- L10 PtCo (space group #123): optB86b-vdW (remark: not the ground state; doubtful: the run may have ended in a false, metastable or unconverged electronic or spin state) V/N 13 Å^3/atom; vs observed: volume 13.34 Å³/atom (diffraction)
- MgZn3O4 (magnesium zinc oxide) (space group #156), [0001] axis strained uniaxially by -1%: GGA-PBEsol V/N 12 Å^3/atom
- Ti (space group #225): EAM (force field) V/N 18 Å^3/atom; vs observed: Ti (P63/mmc): volume 17.66 Å³/atom (diffraction)
- TiVCrN3 (titanium vanadium chromium nitride) (space group #156): SevenNet-0 (machine-learned potential) (remark: doubtful: it relaxed to a cell whose proportions differ from the given one's by over 8%) V/N 9 Å^3/atom
- cubic Cs2AgInCl6, [111] axis strained uniaxially by +1%: MACE-MPA-0+D3(BJ) (machine-learned potential) V/N 29 Å^3/atom; vs observed: unstrained Cs2AgInCl6 (Fm-3m): volume 28.68 Å³/atom (213 K, diffraction)
- CdZn3S3Se (space group #6), (001) biaxial strain, ε = +1%: GGA-PBEsol V/N 22 Å^3/atom
- La2ScAlO6 (lanthanum scandium aluminum oxide) (space group #123), at a pressure of 3 GPa: GGA-PBEsol V/N 12 Å^3/atom
- ZrTiWSi6 (space group P2): r²SCAN V/N 15 Å^3/atom
- K2AgLuCl6 (potassium silver lutetium chloride) (space group #225), at a pressure of 2 GPa: r²SCAN V/N 27 Å^3/atom
- antifluorite Li2S: PBE+D4 V/N 15 Å^3/atom; vs observed: volume 15.62 Å³/atom (diffraction)
- zinc blende CdS (space group #216): GGA-PBEsol V/N 25 Å^3/atom; vs observed: volume 24.81 Å³/atom (diffraction)
- YGa2N3 (yttrium gallium nitride) (space group #8): GGA-PBE V/N 14 Å^3/atom
- AgZnCoF6 (silver zinc cobalt fluoride) (space group #163): PBE+U V/N 13 Å^3/atom
- Mg5ZnO6 (magnesium zinc oxide) (space group #157), at a pressure of 20 GPa: GGA-PBE V/N 10 Å^3/atom
- rock salt LaP: LDA V/N 26 Å^3/atom; vs observed: volume 27.34 Å³/atom (diffraction)
- Y3CuAg2Mg3 (space group Amm2): r²SCAN V/N 23 Å^3/atom
- CsLuC2O6 (space group #15), [100] axis strained uniaxially by -1%: GGA-PBEsol V/N 15 Å^3/atom
- Sc5Ga2N7 (scandium gallium nitride) (space group #166), (0001) biaxial strain, ε = +1%: PET-OMat-S+D3(BJ) (machine-learned potential) V/N 11 Å^3/atom
- Sn7Si5 (tin silicide) (space group #156), [11-20] axis strained uniaxially by -1.2%: SevenNet-l3i5 (machine-learned potential) V/N 29 Å^3/atom
- ε-FeSi (space group #198), (111) biaxial strain, ε = +1%: CHGNet 0.3.0 (machine-learned potential) V/N 11 Å^3/atom
- NaLiMn2S4 (sodium lithium manganese sulfide) (space group #6), (001) biaxial strain, ε = -4.5%: GGA-PBE V/N 20 Å^3/atom
- Bi4PO4I (space group #12), (010) biaxial strain, ε = +1%: SevenNet-l3i5 (machine-learned potential) V/N 21 Å^3/atom
- NiAs-type MoN, [11-20] axis strained uniaxially by +1%: GGA-PBEsol V/N 10 Å^3/atom; vs observed: unstrained MoN (P63mc): volume 10.01 Å³/atom (diffraction)
- 14H-SiC: EDIP (force field) V/N 10 Å^3/atom; vs observed: volume 10.35 Å³/atom (diffraction)
- CsNaPb2Cl6 (cesium sodium lead chloride) (space group #123): PET-OMat-S+D3(BJ) (machine-learned potential) V/N 37 Å^3/atom
- Ga8P7Sb (space group #8), [010] axis strained uniaxially by +1.5%: GFN1-xTB (tight binding) V/N 23 Å^3/atom
- TaVO5 (space group Pm): GGA-PBE V/N 13 Å^3/atom; vs observed: TaVO5 (Pnma): volume 16.19 Å³/atom (diffraction)
- ZnFeNiO4 (zinc iron nickel oxide) (space group #74): GGA-PBE V/N 10 Å^3/atom
- orthorhombic PtGe: vdW-DF-cx V/N 17 Å^3/atom; vs observed: volume 16.14 Å³/atom (diffraction)
- intermetallic MoRu3 (space group #44), [001] axis strained uniaxially by +0.75%: PET-OMat-S (machine-learned potential) V/N 14 Å^3/atom
- Zr2Ti3N5 (space group C2/m): r²SCAN V/N 11 Å^3/atom
- Ba2ZrSnO6 (barium zirconium tin oxide) (space group #123), [110] axis strained uniaxially by -2%: MACE-MPA-0 (machine-learned potential) V/N 15 Å^3/atom